DFT results

When a (110)-oriented surface of zinc blende CuI (10.5 Å film) is calculated with DFT-HSE06, the calculated minimum vertical band gap is 2.933 eV. In the lab, bulk CuI (F-43m) shows a band gap of 3.12 eV.
We ran r²SCAN+D3(BJ)-ATM on a neutral Cd vacancy (site 2 of 4) in CdZnO2 in Cm (32-atom cell, from the pure elements) (remark: doubtful: it includes the strain energy of another functional's geometry) and found that its E_f is 5.24 eV.
When Rb₂TeSe₂ in Cc is calculated with TASK, the calculated largest eigenvalue gap in the neighborhood of the Fermi level is 1.433 eV and the calculated occupied-unoccupied gap is 1.433 eV.
When LaYCd6 in P4/mmm is calculated with DFT-r2SCAN, the K0 is 61 GPa.
When Li₂PdBr₆ in P3̄1m is calculated with M05-2X, the calculated largest eigenvalue gap in the neighborhood of the Fermi level is 4.738 eV and the calculated occupied-unoccupied gap is 4.738 eV.
We ran DFT (LDA) on a neutral Sn vacancy (site 2 of 4) in Sn₅Ge₇ in P2 (24-atom cell) and found that its electronic DOS in a window of about ±0.4 eV centered on the Fermi energy is 0.285 states/eV per atom.
When a neutral Mn vacancy in TiMn₂Sb in Fm3̄m (32-atom cell, from the pure elements) is calculated with DFT-PBEsol, the E_f is 0.41 eV.
We ran DFT-r2SCAN on a (100)-oriented surface of Rh₆CoPt₂ in C2/m (16.2 Å film) and found that its WF is 4.67 eV.
We ran DFT-r2SCAN on the (100) surface of MgLaIrGe2 in I-4m2 (6.2 Å film) and found that its surface energy per unit area is 1.38 J/m^2.
We ran vdW-DF-cx on a neutral Pb self-interstitial in Cs₂PbF₆ in P3̄m1 (27-atom cell, from the pure elements) (remark: doubtful: it includes the strain energy of another functional's geometry) and found that its E_f is -1.10 eV.
We ran DFT-HSE06 on Sr₄SnO₆ in R3̄c and found that its median optical transition energy is 10.37 eV.
We ran DFT-PBEsol on Ir₂NiCu₂Al₅ in Amm2 and found that its electronic DOS in a window of about ±0.2 eV centered on the Fermi energy is 0.287 states/eV per atom, its Hill shear modulus is 51.19 GPa, its modulus of elasticity (Hill average) is 140.3 GPa, its polycrystalline Poisson's ratio ν (Hill average) is 0.370, its longitudinal wave speed cL in a polycrystal is 5.229 km s⁻¹ and its polycrystalline transverse sound velocity is 2.374 km s⁻¹.